{"compound": "α-GeSe", "space_group": "Pnma", "system": "sheet, 3 layers", "method": "HSE06@PBE", "E_vac − E_VBM [eV]": 5.01, "experiment": "GeSe (orthorhombic (GeS-type, Pnma)): ionisation energy 5.47 eV (photoemission)"}
{"compound": "MgCd₂Cl₆", "space_group": "P3̄1m", "system": "nanosheet, 2L", "method": "r²SCAN+D3(BJ)", "E_vac − E_VBM [eV]": 8.31}